Calculations on tetragonal Sr4MgAg in P4/mmm, No. 123 with r2SCAN yield a resistivity at 300 K of 28.2 μΩ cm.

With PBEsol, we obtain for tetragonal Y6AlSn in P4/mmm, No. 123 (lattice parameters set to Sc6AlSn values) a resistivity at 300 K of 38.4 μΩ cm.

Calculations on SrMg2InSn in I4mm with r2SCAN yield a resistivity at 300 K of 14.7 μΩ cm.

With r2SCAN, we obtain for tetragonal TiIrRhIn in I-4m2, No. 119 a resistivity at 300 K of 14.4 μΩ cm.

With r2SCAN, we obtain for BaSrAuGe in R3m (on the lattice of BaSrCuGe) a resistivity at 300 K of 47.6 μΩ cm.

With PBEsol, we obtain for Ta4W2Ru3 in P-3m1 a resistivity at 300 K of 57.4 μΩ cm.

With PBEsol, we obtain for hexagonal CaYPt4Ga2 in P-6m2, No. 187 a resistivity at 300 K of 22.5 μΩ cm.

Calculations on TaWMo2N4 in P-3m1 (at 6 GPa) with r2SCAN yield a resistivity at 300 K of 15.8 μΩ cm.

Calculations on cubic Li2PtIn in F-43m, No. 216 with r2SCAN yield a resistivity at 300 K of 9.0 μΩ cm.

With PBEsol, we obtain for rhombohedral SrAg2Zn in R-3m, No. 166 a resistivity at 300 K of 11.2 μΩ cm.

Calculations on hexagonal Sc3Zr in P-6m2, No. 187 with PBEsol (remark: doubtful) yield a resistivity at 300 K of 87.8 μΩ cm.

Calculations on LaGe2 in R-3m with PBEsol yield a resistivity at 300 K of 34.5 μΩ cm. In experiments on LaGe2 (phase not stated), the resistivity is 87 μΩ cm (298 K).

Calculations on orthorhombic TaWCN in Pmn21, No. 31 with PBEsol yield a resistivity at 300 K of 29.9 μΩ cm.

With r2SCAN, we obtain for rhombohedral LaHfP2 in R-3m, No. 166 (lattice parameters set to SrHfP2 values) a resistivity at 300 K of 21.0 μΩ cm.

With PBEsol, we obtain for trigonal Zr4CSb2P in P-3m1, No. 164 a resistivity at 300 K of 49.1 μΩ cm.

With PBEsol, we obtain for cubic Nb6RhNi in Pm-3, No. 200 a resistivity at 300 K of 76.4 μΩ cm.

Calculations on cubic Al2RuCu in Fm-3m, No. 225 (lattice parameters set to Ti2RuCu values) with PBEsol yield a resistivity at 300 K of 13.7 μΩ cm.

With r2SCAN, we obtain for HfS in P63/mmc (remark: doubtful: two programs disagree under PBEsol) a resistivity at 300 K of 30.8 μΩ cm.

Calculations on trigonal Ti4CAs2N in P-3m1, No. 164 with PBEsol yield a resistivity at 300 K of 39.2 μΩ cm.

Calculations on orthorhombic W3Ti in Pmm2, No. 25 (lattice parameters set to W3Mo values) with PBEsol yield a resistivity at 300 K of 57.2 μΩ cm.

Calculations on cubic MgRuRhSi in F-43m, No. 216 with PBEsol yield a resistivity at 300 K of 3.6 μΩ cm.

Calculations on trigonal Co2Si3 in P-3m1, No. 164 with r2SCAN yield a resistivity at 300 K of 25.2 μΩ cm.

With r2SCAN, we obtain for In2NAs in P3m1 (+3% biaxial strain in the (10-10) plane, other dimensions held) (remark: doubtful) a resistivity at 300 K of 61.4 μΩ cm.

With PBEsol, we obtain for tetragonal Ta3Mo2Rh in P4/mmm, No. 123 a resistivity at 300 K of 24.8 μΩ cm.

Calculations on Zr3In2Zn in P4/mmm with PBEsol yield a resistivity at 300 K of 26.8 μΩ cm.

With r2SCAN, we obtain for fluorite-type LaH2 a resistivity at 300 K of 21.4 μΩ cm. Experimentally, it has a resistivity of 30 μΩ cm (295 K).

Calculations on cubic Be2Au in Fd-3m, No. 227 (lattice parameters set to Be2Cu values) with r2SCAN yield a resistivity at 300 K of 5.1 μΩ cm.

Calculations on hexagonal Sc3AgZn3Si2 in P-62m, No. 189 with PBEsol yield a resistivity at 300 K of 23.2 μΩ cm.

Calculations on CaPdAuGa in R3m with r2SCAN yield a resistivity at 300 K of 17.1 μΩ cm.

With PBEsol, we obtain for VP in P-6m2 a resistivity at 300 K of 23.4 μΩ cm.

With PBEsol, we obtain for RuO2 in Pa-3 a resistivity at 300 K of 19.3 μΩ cm. In experiments on RuO2 (P42/mnm), the resistivity is 40 μΩ cm (298 K).

Calculations on tetragonal TaPd2Zn in P4/mmm, No. 123 with r2SCAN yield a resistivity at 300 K of 11.6 μΩ cm.